NaTl3Br4 (Cmmm) by WC → theoretical widest gap near the Fermi level 1.687 eV, theoretical gap between filled and empty levels 1.687 eV
MgAuIn (F-43m), (110) surface, 6.8 Å film by r²SCAN+SOC → density of states within about 0.2 eV of the Fermi level 0.538 states/eV per atom
ordered TaSe1.75S0.25 (Pm) by vdW-DF-cx (remark: doubtful: the cells may differ in a second way, such as a distortion that only some of them made, so their differences needn't come from the stated change) → density of states within about 0.4 eV of the Fermi level 0.543 states/eV per atom
Nb, (111)-oriented slab, with a thickness of about 11 Å by TASK → density of states within about 0.2 eV of the Fermi level 0.605 states/eV per atom
Sc5AuAl4 (P4/mmm) by r2SCAN → volume 19 Å³ per atom
InAsS3, V_{S}^{×} (next to 1 As and 2 In) in a sheet, 20-atom host supercell by HSE06 (remark: doubtful) → ionization potential 5.8 eV
Sr2AuSb (P4/mmm), V_{Sr}^{×}, 32-atom supercell, elemental reference states by AM05 (remark: doubtful: it includes the strain energy of another functional's geometry) → formation energy 2.9 eV
ordered W0.25Mo0.75P1.5As0.5 (Cm), W_{As}^{×} (next to 3 Mo and 1 P), 36-atom supercell, elemental reference states by r2SCAN → formation energy 3.6 eV
Ba5Sb2O2 (C2/m) by HSE06 → formation energy -1.8 eV per atom
MnGeTe3 (R-3), isolated sheet, 2-layer-thick film by r²SCAN+rVV10 → mean distance to the nearest neighbour 2.596 Å, height between the outermost atoms 10.46 Å, mean spacing of the layers 6.875 Å
B1 NdN by HSEsol → largest spin moment on one atom 2.859 μB [experimental value: ordered moment 2.69 μB (for Nd, powder neutron diffraction)]
Ta2RhC (R-3m), V_{Ta}^{×}, 28-atom host supercell by r2SCAN → mean outward shift of the defect site's first shell of neighbours 0.037 Å, largest shift of a host atom 0.271 Å
RhSb3Se6S2 (C2/m) by HSE06+D3(BJ) (remark: doubtful: it includes the strain energy of another functional's geometry) → formation energy -0.3 eV per atom
ScGa2AlN4 (Pm) by PBEsol → volume 12 Å³ per atom
Pd9AgSn2 (P4/mmm), Co_{Pd} (site 2 of 4), 1/18 substitution by HSE06 → density of states within about 0.4 eV of the Fermi level 0.441 states/eV per atom, spin polarisation near the Fermi level -1.80 %, net spin moment of the cell 2.069 μB, largest spin moment on one atom 2.038 μB
ordered YCu2Sn0.5Ge1.5 (C222), Pt_{Cu} (site 3 of 3), 1/12 substitution by HSE06 → density of states within about 0.4 eV of the Fermi level 0.269 states/eV per atom
CaO2 (C2/c), (0 1 0) slab, 7.1 Å slab by PBEsol → ionization potential 4.2 eV
MnPtCuAl, (110)-oriented slab, about 11 Å thick, with cadmium in place of the outermost aluminum by HSE06 → work function 4.4 eV
Sc3Ir6Al2Ga19 (C2), short dopant–dopant distance by HSE06 → density of states within about 0.4 eV of the Fermi level 0.353 states/eV per atom
CoCuSnBi (P3m1) by r²SCAN+rVV10 → formation energy 0.1 eV per atom
TaNb2Si2 (P4/mbm) by r2SCAN → formation energy -0.7 eV per atom
NaAlSe2 (I-42d), Br_{Se}, 1/16 substitution by M11 (remark: doubtful) → theoretical widest gap near the Fermi level 4.137 eV
TiS2 (P-3m1), Cu substituting for Ti, 1 in 9 by r²SCAN+D3(BJ) → density of states within about 0.4 eV of the Fermi level 0.262 states/eV per atom, spin polarisation near the Fermi level 13.63 %, net spin moment of the cell 1.873 μB, largest spin moment on one atom 0.508 μB
CsCl-type PdAl, Cd_{Pd}, 1/16 substitution by AM05 → density of states within about 0.4 eV of the Fermi level 0.321 states/eV per atom